First-principles data

## TiFeH4 (space group R-3m)
r²SCAN results
ρ_calc: 4.47 g/cc
energy relative to competing phases: 102 meV per atom
cohesive energy Ec: 3.29 eV/atom
N(EF): 0.28 per eV per atom

## Ba3Er2O6 (space group R-3c)
PBEsol results
ΔE(f → empty bands) in the Hubbard-I limit: 5.3 eV

## LiEuO2 (space group P21/c)
r²SCAN results
largest atomic magnetic moment: 5.94 μB
μ0M: 1.27 T
energy by which FM order is favored over the best competing order: 6 meV per magnetic atom

## MgRhSi (space group Pnma)
r²SCAN results
volume: 15.3 Å³ per atom

## CsBa2TaNb2O8S2 (space group P4/mmm)
PBE results
magnetic moment per atom: 0.00 Bohr magnetons per atom

## Ca2TeI2 (space group P-3m1)
r2SCAN+rVV10 results
ρ_calc: 4.14 g/cc
energy relative to competing phases: 2 meV per atom
cohesive energy Ec: 3.85 eV/atom

## Li2PbOs2O7 (space group I4/mmm)
r2SCAN linear response, Monte Carlo results
Néel temperature from linear-response theory: 574 K

## KOsF6 (space group R-3)
r2SCAN+rVV10 results
ρ_calc: 5.11 g/cc
energy relative to competing phases: -148 meV per atom
cohesive energy Ec: 4.28 eV/atom

## CsAg3O2 (space group P-3m1)
HSE06 results
theoretical bandgap energy: 2.59 eV

## RbTlPbS2 (space group P21/m)
r2SCAN+rVV10 results
theoretical bandgap energy: 1.11 eV

## γ-SeO2 (space group Pmc21)
r2SCAN+rVV10 results
shear elastic modulus: 17 GPa
modulus of elasticity in tension: 44 GPa

## Heusler Cu2TiIn (space group Fm-3m)
PBE results
ρ_calc: 7.84 g/cc
energy relative to competing phases: -4 meV per atom
cohesive energy Ec: 3.78 eV/atom
N(EF): 0.50 per eV per atom

## BaHfN2 (space group P4/nmm), (100) facet, against: water
band alignment (HSE06, as a correction to r2SCAN) results
CBM energy above the H⁺/H₂ level at pH 7 (HSE06): 3.07 eV
HSE06 driving force for water oxidation at pH 7: -1.99 eV
limiting driving force for water splitting at pH 7 (HSE06): -1.99 eV

## CaHSBr (space group P63mc)
HSE06 results
theoretical minimum direct band gap: 5.34 eV

## Rb2Li3AlSe4 (space group C222)
HSEsol results
volume: 24.3 Å³ per atom

## MnSbF8 (space group C2/c)
r2SCAN+U results
theoretical bandgap energy: 2.89 eV

## V2W3Si3C (space group P63/mcm)
PBE results
magnetic moment per atom: 0.00 Bohr magnetons per atom

## AuRh(CN)2 (space group Cmmm)
r²SCAN results
volume: 13.5 Å³ per atom

## BaSnN2 (space group I-42d)
r²SCAN results
E_f: -0.44 eV/atom

## Eu2BrClF2 (space group P4/nmm)
r²SCAN results
E_f: -3.39 eV/atom

## NpCoSi2 (space group Cmcm)
r²SCAN results
largest atomic magnetic moment: 3.49 μB
μ0M: 0.00 T
modulus of the electron spin polarization P(EF): 0.0 %
energy by which FM order is favored over the best competing order: -57 meV per magnetic atom

## CsLa2I5 (space group Cmcm)
HSE06+D3 results
theoretical bandgap energy: 0.59 eV

## ScNiSi (space group Imm2)
r²SCAN results
ρ_calc: 4.92 g/cc
energy relative to competing phases: 66 meV per atom
cohesive energy Ec: 5.29 eV/atom
N(EF): 0.66 per eV per atom

## Ti3Cu2As4 (space group P-3m1)
r²SCAN results
volume: 16.7 Å³ per atom

## ZrIrBe (space group P-62m)
r²SCAN results
E_f: -0.84 eV/atom

## As2SeS (space group P1)
r2SCAN+rVV10 results
E_f: -0.08 eV/atom

## cubic K2SiF6 (space group Fm-3m)
PBE results
volume: 15.8 Å³ per atom
measured: volume = 14.95 Å³/atom (298 K, diffraction)

## Na2MgIn2S5 (space group R3m)
r2SCAN+rVV10 results
ρ_calc: 3.76 g/cc
energy relative to competing phases: 32 meV per atom
cohesive energy Ec: 3.68 eV/atom

## LiPd3 (space group Pm-3m)
PBEsol results
E_f: -0.24 eV/atom

## AlB2-type NbB2 (space group P6/mmm)
r²SCAN results
B0: 297 GPa

## KCaAu2Sb2 (space group P-3m1)
r2SCAN+rVV10 results
shear elastic modulus: 20 GPa
modulus of elasticity in tension: 53 GPa

## CsAuBiAs (space group Cmc21)
r2SCAN+rVV10 results
shear elastic modulus: 7.8 GPa
modulus of elasticity in tension: 21 GPa